DFT results

- rhombohedral BaTiO3: hybrid DFT (HSE06) computed least direct gap 4.33 eV, computed band gap with spin-orbit coupling 3.95 eV [observed: BaTiO3 (P4mm): smallest direct gap = 3.05 eV (298 K, optical absorption), band gap = 3.1 eV (powder, diffuse reflectance)]